DFT results

When the (10-10) surface plane of cesium magnesium tribromide (CsMgBr3) (P63/mmc, #194) (6.5 Å film) is calculated with PBEsol+D3(BJ), the electron affinity χ is 0.90 eV. When the (11-20) surface of SnGe4Se4Te (R3m) (8.0 Å film) is calculated with HISS, the electron affinity χ is 3.96 eV. We ran DFT (PBEsol) on a (1 0 0)-oriented Li2Ba2ThS5 surface (C2/m, #12) (12.0 Å film) and found that its electron affinity χ is 2.93 eV. We ran HSE06 hybrid DFT on a (0 1 0)-oriented InGaNAs surface (Cm, #8) (3.7 Å film) and found that its electron affinity χ is 3.40 eV. When a (1 0 0)-oriented Na2CdSiSe4 surface (I-4, #82) (13.4 Å film) is calculated with HSE06 hybrid DFT, the electron affinity χ is 3.32 eV. We ran PBEsol+D3 on a (0 1 0)-oriented BaN3Cl surface (P21/m, #11) (4.4 Å film) and found that its electron affinity χ is 1.86 eV. When a (1 0 1)-oriented scheelite lutetium orthovanadate surface (9.0 Å film) is calculated with r²SCAN+rVV10, the electron affinity χ is 3.14 eV. In experiments on CdS (P63mc), the electron affinity is 4.8 eV (single crystal, photoemission). When the (0 1 0) surface plane of cadmium(II) sulfide (CdS) (Pmmn, #59) (19.1 Å film) is calculated with HSEsol+SOC, the electron affinity χ is 4.26 eV. When a nanosheet of ordered Hf0.4Zr0.6Se2 (C2/m, #12) (2 layers) is calculated with N12-SX, the electron affinity χ is 4.81 eV. We ran r²SCAN+rVV10 on a sheet of In2ZrSe3 (P21/m) (1 layer) and found that its electron affinity χ is 4.07 eV. When a nanosheet of ordered Sn0.8Ge0.2SSe is calculated with r²SCAN+rVV10 (remark: doubtful), the electron affinity χ is 5.64 eV. When a (1 0 0)-oriented ordered Cd0.2Zn0.8O surface (I-4, #82) (7.3 Å film) is calculated with HSE06 hybrid DFT, the electron affinity χ is 4.53 eV. When a (0 1 0)-oriented AgCdGaTe3 surface (Cm, #8) (4.4 Å film) is calculated with r2SCAN meta-GGA, the electron affinity χ is 3.25 eV. When a sheet of InSbS3 (C2/m) (1 layer) is calculated with r²SCAN+D3(BJ), the electron affinity χ is 4.51 eV. We ran r2SCAN meta-GGA on a (11-20)-oriented MgZn2P2 surface (P-3m1, #164) (5.9 Å film) and found that its electron affinity χ is 4.16 eV. When the (110) surface of ScNbO4 (C2/c) (9.0 Å film) is calculated with HSEsol, the electron affinity χ is 2.38 eV. When a nanosheet of TiMo2S5Se is calculated with r2SCAN meta-GGA (remark: doubtful), the electron affinity χ is 5.92 eV. When a (1 1 1)-oriented antifluorite dimagnesium carbide surface (12.5 Å film) is calculated with DFT (PBEsol), the electron affinity χ is 2.28 eV. We ran AM05 on a (0 1 0)-oriented CuBiO2 surface (C2/m, #12) (7.2 Å film) and found that its electron affinity χ is 3.10 eV. We ran HSE06 hybrid DFT on a (1 0 0)-oriented ordered InP0.25As0.75 surface (Pmn21, #31) (10.7 Å film) and found that its electron affinity χ is 3.94 eV. We ran HISS on a (0 1 0)-oriented PbSnSSe surface (Cm, #8) (8.5 Å film) and found that its electron affinity χ is 4.01 eV. We ran DFT (PBEsol) on a (1 0 0)-oriented Na2LiPSe4 surface (I-4, #82) (7.1 Å film) and found that its electron affinity χ is 3.90 eV. We ran TASK on the (1 0 0) surface plane of cadmium diarsenide (CdAs2) (P21/c, #14) (9.6 Å film) and found that its electron affinity χ is 2.97 eV. We ran DFT-LDA on a sheet of HfSSe (C2/c) (2 layers) and found that its electron affinity χ is 5.36 eV.